{"compound": "titanium tantalum vanadium oxide TiTaV2O6", "space_group": "R3", "method": "DFT-PBEsol", "remark": "doubtful", "mean atomic volume [Å^3/atom]": 10.3}
{"compound": "MnPtFe4 intermetallic", "space_group": "Cmmm", "method": "HISS", "mean atomic volume [Å^3/atom]": 14.0}
{"compound": "manganese titanium sulfide Mn2TiS4", "space_group": "Cm", "system": "-0.8% isotropic strain within the (001) plane", "method": "DFT-r2SCAN", "mean atomic volume [Å^3/atom]": 18.4}
{"compound": "HgZn4S2Se3", "space_group": "R3m", "system": "-0.8% biaxial strain in the (10-10) plane", "method": "SevenNet-l3i5 (machine-learned potential)", "mean atomic volume [Å^3/atom]": 23.4}
{"compound": "Cu2CoCl4", "space_group": "I-42m", "method": "MACE-MPA-0 (machine-learned potential)", "mean atomic volume [Å^3/atom]": 22.3}
{"compound": "Cu2ZnGeSe4", "space_group": "Aem2", "method": "PET-MAD-S 1.6 (machine-learned potential)", "mean atomic volume [Å^3/atom]": 21.9, "observed": "Cu2ZnGeSe4 (I-42m): volume 21.73 Å³/atom (diffraction)"}
{"compound": "C14H10In2Cl4O4", "space_group": "P-1", "method": "rVV10", "remark": "doubtful: it relaxed to a cell whose proportions differ from the given one's by over 8%", "mean atomic volume [Å^3/atom]": 12.9}
{"compound": "Mn5Al6", "space_group": "Immm", "method": "DFT-PBEsol", "mean atomic volume [Å^3/atom]": 13.3}
{"compound": "Sr3Fe2Ge4O14", "space_group": "C2", "method": "PBE+U", "mean atomic volume [Å^3/atom]": 13.8}
{"compound": "VMnIrRh", "space_group": "Pmmm", "system": "+4.5% biaxial strain in the (001) plane", "method": "DFT (LDA)", "mean atomic volume [Å^3/atom]": 13.1}
{"compound": "Sc2SeO5", "space_group": "Aem2", "method": "HSE06+D3(BJ)", "mean atomic volume [Å^3/atom]": 12.0}
{"compound": "D1a WNi4", "method": "DFT-r2SCAN", "mean atomic volume [Å^3/atom]": 11.4, "observed": "volume 11.67 Å³/atom (diffraction)"}